Al5NPAs3 [Cm] by PBEsol → formation energy -0.53 eV per atom
ScTi2Zn6 [P6/mmm] by PBEsol → formation energy -0.25 eV per atom
Ga2B2N3Sb [R3m] by r2SCAN → density of states within about 0.2 eV of the Fermi energy 0.146 states/eV per atom
calcium stannate [Cmcm], uniaxially strained by -1% along [100] by PET-OMat-S+D3(BJ) (machine-learned potential) → total energy per atom referenced to zero strain 1.226 meV per atom, stress along the uniaxial loading direction (positive for tension) -3.215 GPa
Fe3RuSi4 [Im-3m] by RPA@r2SCAN → formation energy referenced to the Pm-3m phases of FeSi and RuSi 36.78 meV per atom
inverse Heusler Mn2NiSn by PBEsol (remark: not the ground state; doubtful: the cells may be in different spin or electronic states, so their differences needn't come from the stated change) → density of states within about 0.2 eV of the Fermi energy 0.910 states/eV per atom
Hf3Au2 [I4/mmm] by r2SCAN → cell volume per atom 20.0 Å³ per atom
Sr3SeO6 [R-3] by PET-OMat-S+D3(BJ) (machine-learned potential) → K_0 109 GPa
InNiF6 [R-3], uniaxial ε_[0001] = +3%, ε_⊥ = 0 by N12 → density of states within about 0.2 eV of the Fermi energy 0.498 states/eV per atom, degree of spin polarisation around E_F 100 %, largest atomic spin magnetic moment 0.795 μ_B
ordered Cd0.6Zn0.4Te [R3m], uniaxially strained by +3% along [11-20] by mBJ → calculated minimum direct energy gap 1.721 eV [experiment: Cd0.6Zn0.4Te (alloy, F-43m): band gap 1.84 eV (film, 4.5 K, exciton photoluminescence plus binding energy)]
Co2GaGe2 [P-3m1] by vdW-DF-cx → cell volume per atom 13.4 Å³ per atom
Ca2AuCuP2 [P-6m2], biaxially strained by -0.5% in the (10-10) plane by HSE06 → total energy per atom referenced to zero strain 0.436 meV per atom, mean in-plane stress (negative in compression) -0.710 GPa
ordered Al0.5Ga0.5SbO4 [P2] by AK13 → average electron effective mass 0.32 m_e
As4SOSe4 [Cm] by r2SCAN+D3(BJ) → S–neighbour distance averaged over the 3 closest atoms 2.452 Å, O–neighbour distance averaged over the 3 closest atoms 2.132 Å
TaP [Cmcm] by PBEsol → cell volume per atom 14.9 Å³ per atom
Cu6SnWSe4S4 [Imm2], +1.6% biaxial strain in the (010) plane by PET-OMat-S (machine-learned potential) (remark: without LO-TO splitting) → ω_max(Γ) 406 cm-1